Simulation summary

AsGa3InPSb2 (space group Pmm2); M06-SX; calculated minimum direct energy gap: 0.557 eV
InN3ScY (space group I4mm), +1.6% biaxial strain in the (001) plane; DSH; calculated minimum direct energy gap: 1.960 eV
HfO4Pb (space group I-4m2), on the lattice of HfSnO4; M11; calculated energy band gap: 8.18 eV
BBiCaO4 (space group C2/m); TM (remark: doubtful: it includes the strain energy of another functional's geometry); enthalpy of formation: -2.28 eV per atom
NiAs-type IrSn (space group P63/mmc); WC; DOS near EF (about ±0.2 eV): 0.397 states/eV per atom; ⟨vF⟩: 7.694 10⁵ m/s
Al2MgSrZn2 (space group P-3m1); MACE-MPA-0 (machine-learned potential); G_VRH: 28.63 GPa; E_VRH: 72.01 GPa; C11: 103.4 GPa; C12: 33.90 GPa; C13: 25.88 GPa; C33: 74.60 GPa
Co3Hf (space group Pm-3m); HSE06 (remark: doubtful: the run may have ended in a false, metastable or unconverged electronic or spin state); atomic volume: 13.5 A^3/atom
B2Ir2LuN (space group I4/mmm); HISS; atomic volume: 11.9 A^3/atom
CdCu2SSiTe3 (space group Cm); MACE-MPA-0+D3(BJ) (machine-learned potential); enthalpy of formation: -0.20 eV per atom
BiCsK2 (space group Immm); PET-MAD-S 1.6 (machine-learned potential) (remark: doubtful: the cells may differ in a second way, such as a distortion that only some of them made, so their differences needn't come from the stated change); frequency of the highest optical mode at Γ in the computed cell: 127.1 cm⁻¹
BrI2Rb3 (space group P-3m1); SevenNet-l3i5 (machine-learned potential); atomic volume: 49.5 A^3/atom
ordered BCl1.5I1.5 (space group Pm), at 4.5 GPa; evGW0@r2SCAN; calculated minimum direct energy gap: 4.708 eV
ordered Sn0.125Si0.875 (space group I-42m), -2% biaxial strain in the (001) plane; PBEsol; E(ε) − E(0): 8.382 meV/atom; half-trace of the in-plane stress tensor (compression negative): -3.172 GPa
LiYS2 (space group I41/amd); LDA; enthalpy of formation: -2.02 eV per atom
HgO (space group Pm-3n); TASK; calculated energy band gap: 0.00 eV; vs lab value: HgO (montroydite, Pnma): band gap = 1.9 eV
Ba2NiO4Sr (space group C2/c); r2SCAN (remark: doubtful); me*: 2.97 m0
Ta2VCo2Ru (space group C2/m); HSE06; bulk elastic modulus: 265 GPa
CGe3Si2 (space group I-4m2); BEEF-vdW; enthalpy of formation: 0.39 eV per atom
lutetium niobate (LuNbO4) (space group C2/m); r2SCAN; frequency of the highest optical mode at Γ in the computed cell: 859.4 cm⁻¹
Cu5Pd3 (space group Cmmm), +2.4% uniaxial strain along [001]; r2SCAN; longest Pd–neighbour distance in the first coordination sphere: 2.806 Å; average transverse strain: -1.040 %
LaHfAu2Ga2 (space group P-6m2); PBEsol; atomic volume: 20.3 A^3/atom
scheelite-type barium tungstate, at 6 GPa; r2SCAN (remark: without LO-TO splitting); highest optical phonon frequency at Γ: 955 cm⁻¹; vs lab value: BaWO4 (scheelite, I41/a) at ambient pressure: highest zone-centre phonon = 926 cm⁻¹ (single crystal, 300 K, Raman scattering)
SrCaPb2TeS3 (space group Pm); LDA (remark: doubtful: it includes the strain energy of another functional's geometry); enthalpy of formation: -1.27 eV per atom
Hf2TiSe6 (space group C2/m); optB88-vdW (remark: doubtful: the gap is so narrow that the bands may be crossed or inverted); calculated minimum direct energy gap: 0.078 eV